Simulation summary

Crystal & Space group & Case & experiment & Functional & Result \\
\hline
rhombohedral NaIF$_{2}$ & R-3m & - & - & SevenNet-0 (machine-learned potential) & formation energy -1.70 eV atom⁻¹ \\
trigonal In$_{4}$PAsSb$_{2}$ & P3m1 & - & - & DFT (PBE) & average volume per atom 31.9 Å^3/atom \\
orthorhombic ruthenium nickel silicide (Ru$_{3}$NiSi$_{8}$) & Cmmm & - & - & DFT-LDA & formation energy -0.37 eV atom⁻¹ \\
orthorhombic Te$_{2}$MoO$_{9}$ & Cmmm & - & - & DFT (PBE) & formation energy -1.13 eV atom⁻¹ \\
orthorhombic PbGe$_{3}$O$_{8}$ & Immm & - & - & DFT (PBEsol) & mass density 7.229 g cm⁻³; ⟨d$_{NN}$⟩ 1.919 Å; a-axis length 6.044 Å; unit cell dimension b 6.409 Å; cell parameter along the c axis 6.559 Å; avg. 1NN shell distance (Ge site) 1.914 Å \\
γ-GaSe & R3m & -1% biaxial strain in the (0001) plane & unstrained GaSe (P63/mmc): volume = 24.24 Å³/atom (diffraction) & optB88-vdW & average volume per atom 25.8 Å^3/atom \\
defect chalcopyrite ZnIn$_{2}$Se$_{4}$ & - & -2% biaxial strain in the (001) plane & unstrained ZnIn2Se4 (thiogallate, I-4): smallest direct gap = 1.82 eV (300 K, optical) & HSE06+D3(BJ) & calculated lowest direct bandgap 1.858 eV \\
monoclinic zirconium niobium carbide (ZrNbC) & P2/m & - & - & PET-OMat-S (machine-learned potential) & compression modulus 159 GPa \\